Computed values

crystal & symmetry & system & functional & result & observed \\
\hline
chromium iridium fluoride (CrIrF6) & R-3, rhombohedral & - & r2SCAN+U & maximum magnetic moment on an individual atom 2.43 μB; magnetic polarization J 0.37 T; energy advantage of parallel spin alignment over the best alternative arrangement 2 meV per magnetic atom & - \\
Zn2Ge3O8 & P4332 & - & DFT (r2SCAN) & mass density 5.71 g/cm3; energy relative to competing phases 5 meV per atom; energy of cohesion 4.65 eV/atom & density 5.72 g/cm³ (ordered spinel, X-ray density) \\
SnSb4As3 & R3m, rhombohedral & - & DFT (r2SCAN) & shear modulus G 19 GPa; modulus of elasticity in tension 47 GPa & - \\
TlPb2Br5 (thallium dilead pentabromide) & I4/mcm, tetragonal & - & r2SCAN+rVV10 & net magnetization 0.00 μB per atom & - \\
barium lead titanium oxide (BaPbTi2O6) & R3m, rhombohedral & - & DFT (r2SCAN) & ΔHf -2.97 eV/atom & - \\
Li4Ge9O20 & I4_1/a, tetragonal & - & r2SCAN+U & ΔHf -1.99 eV/atom & - \\
Ni-Cu-Be compound NiCu3Be4 & Im-3m, cubic & (211) surface plane, no spin & DFT (r2SCAN) & surface formation energy 2.25 J/m2 & - \\
tantalum vanadium oxide (Ta2V4O9) & C2/c, monoclinic & - & r2SCANh & calculated electronic band gap 1.60 eV & - \\
zinc-blende CdSe & F-43m & wavelength: 630, thickness: 500, diameter: 5, bias: 0, gap: HSE06, bands: semilocal & a photodiode's simulation (drift-diffusion, with HSE06's gap and AMSET on r2SCAN's bands) & photodiode 3 dB bandwidth 31.71 GHz; quantum efficiency under 630 nm illumination 93 %; η × f_3dB 29.62 GHz; photodiode saturation current density 3657.1 A/cm² & - \\
cubic yttrium oxyfluoride & F-43m, cubic & - & DFT (r2SCAN) & ΔHf -4.16 eV/atom & YOF (R-3m): formation enthalpy -1235 kJ/mol (powder, 298 K, oxide melt drop solution calorimetry) \\
YTh2As2Se & Immm, orthorhombic & - & r2SCAN+rVV10 & mass density 8.37 g/cm3; energy relative to competing phases 26 meV per atom; energy of cohesion 6.06 eV/atom; Fermi-level density of states 0.56 per eV per atom & - \\
Hg9Po4Se5 & I-4m2, tetragonal & - & r2SCAN+rVV10 & net magnetization 0.00 μB per atom & - \\
yttrium indium oxide (Y3InO) & Pm-3m, cubic & - & DFT (r2SCAN) & ΔHf -1.57 eV/atom & - \\
lanthanum iridium boride (LaIr3B2) & P6/mmm, hexagonal & - & DFT (r2SCAN) & incompressibility 246 GPa & - \\
SrCa3Sb4S8F4 & P1, triclinic & - & r2SCAN+rVV10 & incompressibility 32 GPa & - \\
BaTi2O3F4 & C2/m & - & r2SCANh, of the electrons alone, at long wavelengths & n_max − n_min 0.199; n 1.876 & - \\